HSE06@PBE gives the neutral O self-interstitial in scheelite hafnium germanate (24-atom cell) a calculated max. energy gap near E_F of 5.868 eV and a calculated energy of the lowest unoccupied state relative to the highest occupied state of 5.868 eV.
PBEsol gives MgAg2 (Cmcm) a lattice parameter a of 8.803 Å, a lattice parameter b of 4.926 Å, a lattice constant c of 4.766 Å, a crystal density of 7.714 g/cm^3, a mean nearest-neighbour (NN) spacing of 2.814 Å and a separation of the closest pair of atoms of 2.814 Å.
PBE+D3(BJ) gives a 2D form of CuSnO₂ (P4mm, no. 99) (2 layers) a cleavage energy of 0.39 J/m^2.
PBE+D3 gives P substituting for S (4-fold site) in Cs2S3 (Cc) (1 in 18) a calculated max. energy gap near E_F of 0.657 eV and a calculated energy of the lowest unoccupied state relative to the highest occupied state of 0.657 eV.
PBE predicts that Te replacing Br (site 2 of 2) in Li₃Cl₂Br (P3m1, no. 156) (1 in 8) has a ΔE_sub of 3.25 eV.
LDA gives the (112̄0) face of InAlSb₂ (P3m1, no. 156) (11.2 Å film) an electron affinity χ of 4.10 eV.
r2SCAN+D3(BJ) gives ZrTiS₂Se₂ (Pm, no. 6) an electronic DOS in a window of about ±0.4 eV centered on the Fermi energy of 0.095 states/eV per atom.
PBE predicts that MoPt2-type VPt₂ has an electronic DOS in a window of about ±0.2 eV centered on the Fermi energy of 0.716 states/eV per atom and an average band velocity magnitude at E_F of 4.480 10⁵ m/s.
AM05 predicts that Nb replacing Ti in Ti₄GaAl₃ (Pmmm, no. 47) (1 in 16) (remark: doubtful: it includes the strain energy of another functional's geometry) has a ΔE_sub of 0.21 eV.
PBE predicts that the (010) face of TiWAl₆ (C2/m, no. 12) (5.7 Å film) has a mean nearest-neighbour (NN) spacing of 2.667 Å, a film thickness (nucleus to nucleus) of 3.945 Å and a separation of the closest pair of atoms of 2.594 Å.
PBE predicts that Ge₃Si₃N₈ (C2, no. 5) has a lattice parameter a of 9.434 Å, a lattice parameter b of 6.688 Å and a lattice constant c of 6.623 Å.
PBEsol predicts that the (110) face of PtNi₃Al₄ (P4/mmm, no. 123) (8.2 Å film) has a specific surface energy of 1.63 J/m^2.
HSE06 gives the (100) face of LiBGeO₄ (I4̄, no. 82) (11.3 Å film) an E_vac − E_VBM of 8.45 eV.
non-SCC DFTB (tight binding) gives silicon dioxide (P2₁, no. 4) a volume of 13.9 Å^3/atom. In experiments on SiO2 (P3221), the volume is 12.55 Å³/atom (diffraction).
r²SCAN predicts that the (10-10) surface of wurtzite GaAs (P63mc) (6.9 Å film) has an electron affinity χ of 3.76 eV. In experiments on GaAs (cubic, F-43m), the electron affinity is 4.07 eV.
rev-vdW-DF2 predicts that chromium(III) oxychloride (Pmmn, no. 59) has a lattice parameter a of 3.188 Å, a lattice parameter b of 3.852 Å, a lattice constant c of 7.699 Å, a crystal density of 3.634 g/cm^3, a mean nearest-neighbour (NN) spacing of 2.090 Å and an avg. interlayer spacing of 7.699 Å. In the lab, it shows a = 3.179 Å (on the paper's own axes) and a density of 3.5 g/cm³.
PET-OMat-S (machine-learned potential) predicts that the (001) face of rocksalt lanthanum phosphide (Fm3̄m, no. 225) (12.1 Å film) has a specific surface energy of 0.59 J/m^2.
PBEsol gives TiTaSi₄ (F222, no. 22) an electronic DOS in a window of about ±0.4 eV centered on the Fermi energy of 0.270 states/eV per atom.
PBEsol+D3 predicts that a 2D form of beta-gallium(II) sulfide (1 layer) (remark: doubtful: it includes the strain energy of another functional's geometry) has a formation enthalpy of -0.70 eV per atom.
PBE gives the (110) face of D03-ordered Fe₃Co (4.0 Å film) (remark: doubtful) a spin polarisation of the electronic states near the Fermi level of -52.31 %.
PBE+D3 predicts that the (001) face of GeSnO₄ (P2₁/c, no. 14) (7.7 Å film) has an electron affinity χ of 6.02 eV.
PET-OMat-S (machine-learned potential) gives the (0001) face of beta-germanium(IV) nitride (P6₃/m, no. 176) (4.7 Å film) a specific surface energy of 2.00 J/m^2.
HSE06 gives Si replacing N (site 2 of 4) in ScAl₃N₄ (Pm, no. 6) (6.25% Si) a calculated max. energy gap near E_F of 1.701 eV, a calculated energy of the lowest unoccupied state relative to the highest occupied state of 1.072 eV, a total spin moment m_s of the cell of 1 Bohr magnetons and a largest on-site spin moment of 0.217 Bohr magnetons.
PW91 predicts that a neutral N vacancy (next to 6 Ti) in Ti₂SnCN₂ (P3m1, no. 156) (24-atom cell) has an electronic DOS in a window of about ±0.4 eV centered on the Fermi energy of 0.346 states/eV per atom.